4H hexagonal Ag (-2.4% [11-20] uniaxial strain) was studied in EAM (force field) (remark: without LO-TO splitting), where its highest-frequency Γ mode without LO–TO splitting equals 171 cm⁻¹.
Within r²SCAN, TiGeO4 (space group C2/m) is found to have a calculated Eg of 3.21 eV.
Na2SnBr4 (space group Cmmm) was studied in MS2 (remark: doubtful: it includes the strain energy of another functional's geometry), where its ΔEf equals -1.34 eV atom⁻¹.
BeZn4S3Te2 (space group R3m) (biaxially strained by -1% in the (10-10) plane) was studied in PBEsol, where its strain-induced change in total energy equals 1.621 meV/atom and its mean in-plane stress σ∥ (positive = tensile) equals -1.213 GPa.
Cd4ZnS3Te2 (space group R3m) was studied in SevenNet-0+D3(BJ) (machine-learned potential), where its ΔEf equals -0.52 eV atom⁻¹.
MgSn2Se3 (space group P-3m1) was studied in SCAN+rVV10, where its mean atomic volume equals 24.9 Å³ per atom.
PbAgBi (space group P6_3mc) was studied in HSE06, where its C33 equals 47.92 GPa, its C44 equals 22.37 GPa, its polycrystalline Poisson's ratio ν (Hill average) equals 0.354, its longitudinal wave velocity of the polycrystalline aggregate equals 2.532 km/s, its vt (polycrystal) equals 1.203 km/s and its Debye temperature from elastic constants equals 132.5 K.
Within DSH+SOC, RbIn2TlSe4 (space group P-6m2) (+1% biaxial strain in the (10-10) plane) is found to have a calculated direct band gap of 1.835 eV.
Within r²SCAN, Ca2RuH6 (space group Fm-3m) is found to have a ΔEf of -0.71 eV atom⁻¹.
Rh2PdAuNi4Ge4 (space group I4mm) was studied in v2-sregTM, where its mean density of states in a window of roughly ±0.4 eV centred on EF equals 0.315 states/eV per atom.
Within LDA, Hf3Zr3AuSn (space group R3) (remark: doubtful: it includes the strain energy of another functional's geometry) is found to have a formation energy referenced to the Pm-3 phases of Zr6AuSn and Hf6AuSn of 3.433 meV/atom.
Na2CoO2 (space group R-3m) was studied in PBEsol, where its mean atomic volume equals 14.0 Å³ per atom.
Within PET-MAD-S 1.6 (machine-learned potential), GaTaO4 (space group Cmmm) (+1% [100] uniaxial strain) is found to have a strain-induced change in total energy of 1.785 meV/atom and a uniaxial stress σ (positive in tension) of 5.240 GPa.
Within r²SCAN, CaLaRhCo (space group Amm2) (remark: doubtful: it relaxed to a cell whose proportions differ from the given one's by over 8%) is found to have a mean density of states in a window of roughly ±0.2 eV centred on EF of 0.802 states/eV per atom, a ⟨vF⟩ of 2.705 10⁵ m/s, a spin polarization near the Fermi level of -40.58 %, a polycrystalline shear modulus in the Voigt-Reuss-Hill approximation of 18.78 GPa, a modulus of elasticity (Hill average) of 49.88 GPa and a maximum local spin moment of 1.774 Bohr magnetons.
AgCr4NiS8 (space group F-43m) was studied in HSE06 (remark: doubtful), where its maximum local spin moment equals 2.985 Bohr magnetons.
Within r²SCAN, AgRb2VO4 (space group I-42m) (pressure: 2.5 GPa) is found to have a calculated direct band gap of 3.162 eV.
BaCaLa2O5 (space group Immm) was studied in r2SCAN+D3(BJ)-ATM, where its calculated Eg equals 2.71 eV.
MgCdZn2Se2S2 (space group C2) (biaxially strained by -1.5% in the (001) plane) was studied in HSE06, where its calculated Eg equals 2.75 eV.
cubic BaZrO3 (space group Pm-3m) was studied in r²SCAN, where its static dielectric constant ε0 equals 54.1. In the lab, it shows a static permittivity of 43 (ceramic, at 1 MHz).
PbCd3Te4 (space group Cm) was studied in PBEsol, where its mean atomic volume equals 34.2 Å³ per atom.
Within rev-vdW-DF2, Pb4CGe3 (space group P-4m2) is found to have a mean density of states in a window of roughly ±0.2 eV centred on EF of 0.264 states/eV per atom.
Al3TiRh4 (space group P4/mmm) (cell parameters taken from Mg3TiRh4) was studied in PBEsol, where its calculated Eg equals 0.00 eV.
Cu2CrS4 (space group P-42m) (-1% biaxial strain in the (001) plane) was studied in HSE06, where its calculated direct band gap equals 1.232 eV.
Within HSE06, RuCd2 (space group P4/mmm) (remark: doubtful) is found to have a spin polarization near the Fermi level of -17.51 %.
Cs2ZrCl6 (space group P-3m1) was studied in HSE12+SOC (remark: without LO-TO splitting), where its highest-frequency Γ mode without LO–TO splitting equals 323 cm⁻¹.
Al2BP3 (space group P3m1) (-1.5% biaxial strain in the (0001) plane) was studied in SevenNet-l3i5 (machine-learned potential), where its mean atomic volume equals 17.0 Å³ per atom.
Ta2WCN2 (space group Cm) was studied in SG4, where its mean atomic volume equals 10.6 Å³ per atom.
Within r2SCAN+rVV10, 2H-SnS2 is found to have a calculated Eg of 1.74 eV. In experiments on it, the band gap is 2.1 eV (berndtite).
Within BEEF-vdW, Cu3BiSe4 (space group I-42m) is found to have a ΔEf of -0.18 eV atom⁻¹.
ZnInGaS3Te (space group P1) was studied in r²SCAN, where its one-third of the trace of the high-frequency dielectric tensor equals 6.230 and its mean long-wavelength refractive index equals 2.496.
Within MACE-MPA-0 (machine-learned potential), D022 TiAl3 (space group I4/mmm) is found to have a ΔEf of -0.41 eV atom⁻¹. In experiments on it, the formation enthalpy is -147.7 kJ/mol, or -0.3827 eV/atom (298 K, direct reaction calorimetry).
Within r²SCAN, AgScS2 (space group P-4m2) is found to have a calculated direct band gap of 2.700 eV.